DFT results

When Co₂HPTa (space group Cmcm, no. 63) is calculated with r²SCAN, the formation energy is -0.36 eV/atom. We ran r²SCAN on CuMnO4 (space group C2/c) and found that its formation energy is -1.10 eV/atom. When Ba₂BiGdO₆ (space group Fm-3m, no. 225) is calculated with r²SCAN, the formation energy is -2.62 eV/atom. When Cs2ZnMnF6 (space group P4/mmm) is calculated with r²SCAN+U, the formation energy is -2.89 eV/atom. When Co₃Fe₄O₂ (space group I4/mmm, no. 139) is calculated with GGA-PBE, the formation energy is -0.38 eV/atom. When BeLi₂P₂ (space group P-42₁m, no. 113) is calculated with r²SCAN, the formation energy is -0.56 eV/atom. When LiCuO (space group I4/mmm) is calculated with r²SCAN, the formation energy is -1.30 eV/atom. As measured, it has a formation enthalpy of -391.9 kJ/mol, or -1.354 eV/atom (powder, 298 K, oxide melt drop solution calorimetry). We ran GGA-PBE on Cs3CrMoF9 (space group R3m) and found that its formation energy is -2.66 eV/atom. When Li₄SmTl₅ (space group P4/m, no. 83) is calculated with r²SCAN, the formation energy is -0.29 eV/atom. We ran r²SCAN+rVV10 on IOYb (space group P4/nmm, no. 129) and found that its formation energy is -2.66 eV/atom. When NaCu4Si2 (space group R-3m) is calculated with r²SCAN+rVV10, the formation energy is 0.03 eV/atom. We ran r²SCAN on O₃VY (space group Pnma, no. 62) and found that its formation energy is -3.30 eV/atom. When AuKSn (space group P6₃/mmc, no. 194) is calculated with r²SCAN, the formation energy is -0.24 eV/atom. When MnB3 (space group P-6m2) is calculated with r²SCAN, the formation energy is -0.17 eV/atom. When Ta2NiP (space group Pnma) is calculated with r²SCAN, the formation energy is -0.76 eV/atom. We ran r²SCAN+rVV10 on hexagonal NiO₃Sr and found that its formation energy is -2.00 eV/atom.